AlB$_{2}$P$_{3}$ (P6$_{3}$mc) | r2SCAN+D4 | calculated bandgap 0.4 eV
alpha-scandium | SCAN | calculated bandgap 0.0 eV [lab value: band gap 0 eV (a metal, no gap)]